LiO₈Pa₃ (space group Pm3̄m) by r²SCAN → volume 12.6 Å³ per atom
CrNi₂Te₃ (space group P2₁/m) by r2SCAN+rVV10 → volume 22.0 Å³ per atom
Pd₂Te₂Y₅ (space group Cmce) by r2SCAN+rVV10 → volume 26.1 Å³ per atom
CsHgScTe3 (space group Cmcm) by r2SCAN+rVV10 → volume 34.8 Å³ per atom
Ge₁₆Hf₁₅Sb (space group Cm) by PBEsol → volume 18.1 Å³ per atom
F₆Li₂Pd (space group P4₂/mnm) by r2SCAN+rVV10 → volume 10.4 Å³ per atom [experiment: F6Li2Pd (P21/c): volume = 10.73 Å³/atom (diffraction)]
double perovskite La₂NaO₆Ta by r2SCAN+rVV10 → volume 13.7 Å³ per atom
CGa₃GeN₃ (space group Pm) by HSE06 → volume 11.5 Å³ per atom
Ga2SnTe (space group I-42d) by r2SCAN+rVV10 → volume 29.5 Å³ per atom
Nb3AlC (space group Cmcm) by r²SCAN → volume 15.1 Å³ per atom
Ba₄O₁₆PtSn₁₁ (space group Pm) by r²SCAN → volume 19.7 Å³ per atom
Ba(N3)Cl (space group P21/m) by HSE06 → volume 19.7 Å³ per atom
Al₁₅Mg₂₄N₃₂Sb (space group P1), non-spin-polarized by r2SCANh → volume 10.9 Å³ per atom
GaAs (gallium arsenide) by r²SCAN → volume 22.8 Å³ per atom [experiment: volume = 22.59 Å³/atom (diffraction)]
Br₂Rb₄S (space group I4₁/amd) by r2SCAN+rVV10 → volume 39.5 Å³ per atom
PbPtTe₃ (space group P2₁/m), non-spin-polarized by r2SCAN+rVV10 → volume 28.8 Å³ per atom
In₄Se₄Sn (space group Pa3̄) by r²SCAN → volume 29.9 Å³ per atom
C₆H₄O₄N₂ (space group P1̄) by r2SCAN+rVV10 → volume 9.5 Å³ per atom
Co₉Si₄ (space group I4/mcm) by r²SCAN → volume 12.7 Å³ per atom
Al₂Ba₃P₄ (space group C2/c) by r2SCAN+rVV10 → volume 27.6 Å³ per atom
HgPrTl (space group P6₃/mmc) by r²SCAN → volume 27.3 Å³ per atom
O₃₂SbV₈Y₇ (space group I4̄) by r2SCANh → volume 11.7 Å³ per atom
HfZr3N4 (space group R-3m) by r²SCAN → volume 11.9 Å³ per atom
AgHgSr (space group Pnma) by r²SCAN → volume 27.0 Å³ per atom
Al₂BiP (space group P4̄m2) by r²SCAN → volume 25.7 Å³ per atom
Ga₂Li₂Se₃Te (space group C2) by r²SCAN → volume 24.9 Å³ per atom
Bi₂Hf₆Pt (space group P6̄2m) by r²SCAN → volume 21.9 Å³ per atom
PbI₂ (lead iodide) (space group P3̄m1) by HSE06+D3 → volume 40.2 Å³ per atom [experiment: volume = 41.79 Å³/atom (diffraction)]
LaN₄₈Ta₂₄Y₇ (space group Cm) by r2SCANh → volume 11.4 Å³ per atom
Hf₂N₂O (space group P1) by r²SCAN → volume 12.7 Å³ per atom
SnV₇ (space group I4/mmm) by PBEsol → volume 13.9 Å³ per atom
Sr5La6Nb4O24 (space group C2/c) by HSE06 → volume 14.3 Å³ per atom